| compound | symmetry | experimental value | method | modulus of rigidity [GPa] | Young's modulus (Y) [GPa] | Poisson coefficient | density [g/cm³] | B [GPa] | elastic anisotropy index Aᵁ |
|---|---|---|---|---|---|---|---|---|---|
| La-Co-Zn compound LaCo2Zn3 | #51 | - | r2SCAN | 44.3 | 114 | 0.28 | 7.57 | 86.4 | 0.07 |
| cesium beryllium chloride (CsBeCl3) | #12 | - | r2SCAN+rVV10 | 7.6 | 19.7 | 0.30 | 3.00 | 15.9 | 0.56 |
| ZrNI | R-3m | ZrNI (FeOCl type, Pmmn): density 5.31 g/cm³ (X-ray density, X-ray powder diffraction) | r2SCAN+rVV10 | 26.4 | 67.6 | 0.28 | 6.10 | 41.1 | 4.5 |
| C11H7ClN4O | #2 | - | r2SCAN+rVV10 | 5.1 | 13.6 | 0.35 | 1.63 | 13.4 | 7.9 |
| BaZrO3 (barium zirconate) | #140 | BaZrO3 (Pm-3m): shear modulus 103 GPa, Young's modulus 240.5 GPa (polycrystal, 96% dense, 298 K), Poisson's ratio 0.31, density 6.26 g/cm³ (pycnometry) | r2SCAN | 97.7 | 244 | 0.25 | 6.18 | 160 | 0.07 |
| rutile MoO2 | P42/mnm | MoO2 (distorted rutile, P21/c): density 6.47 g/cm³ | r2SCAN+U | 99.5 | 263 | 0.32 | 6.13 | 242 | 2.1 |
| Ta-Au-Al compound Ta2AuAl3 | #194 | - | r2SCAN | 112 | 277 | 0.24 | 11.2 | 178 | 0.03 |
| NbAl5 | P6322 | - | r2SCAN | 53.1 | 139 | 0.30 | 3.93 | 117 | 0.67 |
| Ba2Mg4Sn3Sb | P-4m2 | - | r2SCAN | 24.4 | 61.1 | 0.25 | 4.79 | 40.9 | 0.13 |
| manganese rhodium antimonide (Mn3Rh4Sb) | #139 | - | r2SCAN | 90.4 | 233 | 0.29 | 9.87 | 185 | 0.38 |
| strontium silver nitride (Sr8Ag2N) | #12 | - | r2SCAN+rVV10 | 8.5 | 22.2 | 0.30 | 3.53 | 18.5 | 1.2 |
| Zr5Sb3Se | #193 | - | r2SCAN | 50.7 | 133 | 0.31 | 7.71 | 117 | 0.11 |